PBE+D3(BJ) gives trigonal ZrSSe in P3m1, no. 156 a cell volume per atom of 23.1 A^3/atom.
PBE predicts that monoclinic YInGa4N6 in Cm, no. 8 (+1.2% equibiaxial strain in (010)) has a cell volume per atom of 13.5 A^3/atom.
As measured, VC (Fm-3m) has a volume of 9.14 Å³/atom (diffraction). PBE predicts that rock-salt VC has a cell volume per atom of 9.1 A^3/atom.
SevenNet-0 (machine-learned potential) gives MnCoAl2 in P4/mmm a cell volume per atom of 12.2 A^3/atom.
PBEsol gives orthorhombic Mn2FeNi3 in Pmmm, no. 47 a cell volume per atom of 10.6 A^3/atom.
PBE predicts that C15 CaPd2 in Fd-3m has a cell volume per atom of 19.4 A^3/atom.
PET-OMat-S (machine-learned potential) gives rhombohedral CdMnTe2 in R3m, no. 160 (remark: not the ground state) a cell volume per atom of 34.1 A^3/atom.
Experimentally, MoB2 (P6/mmm) has a volume of 8.27 Å³/atom (diffraction). PBE gives alpha-MoB2 a cell volume per atom of 8.8 A^3/atom.